Calculated properties

Q: What does HSE06 give for a (001) slab of RhPt2 intermetallic (about 12 Å thick, with Pd for the outermost Pt)?
A: The calculated band gap is 0.0 eV.

Task: estimate the rSCAN result for Nb2CP MAX phase.
Answer: density of states within about 0.4 eV of the Fermi level 0.332 states/eV per atom

In experiments on undoped AgGaO2 (Pna21), the band gap is 2.19 eV (powder).
Task: estimate the r²SCAN result for Al replacing Ga in silver gallium oxide (AgGaO2) (Pna21, #33) (1 in 8).
Answer: calculated widest gap near the Fermi level 0.790 eV and calculated gap between filled and empty levels 0.790 eV

Q: What does PET-OMAD-S (machine-learned potential) give for Zn2Sn2PSb3 (C2)?
A: The shear modulus (Hill average) is 22.67 GPa, the Young's modulus (Hill average) is 59.07 GPa, the Poisson's ratio (Hill average) is 0.303, the longitudinal speed of sound in a polycrystal is 3.790 km/s, the transverse speed of sound in a polycrystal is 2.016 km/s and the elastic Debye temperature is 219.7 K.

Q: What does r2SCAN+SOC give for the (100) surface of YZnSn2 (P4/nmm) (4.3 Å film)?
A: The density of states within about 0.2 eV of the Fermi level is 0.716 states/eV per atom.

Q: What does r2SCAN+rVV10 give for the (110) surface plane of lanthanum yttrium selenide (La4YSe5) (I4/mmm, #139) (11.9 Å film)?
A: The density of states within about 0.2 eV of the Fermi level is 0.624 states/eV per atom.

Task: estimate the SCAN+rVV10 result for a neutral Kr interstitial in Bi2InSe4I (C2/m) (24-atom cell).
Answer: calculated widest gap near the Fermi level 1.014 eV and calculated gap between filled and empty levels 1.014 eV

Q: What does r²SCAN give for the (100) surface plane of sodium copper fluoride (NaCuF3) (Pnma, #62) (8.3 Å film)?
A: The largest spin moment on one atom is 0.782 μB.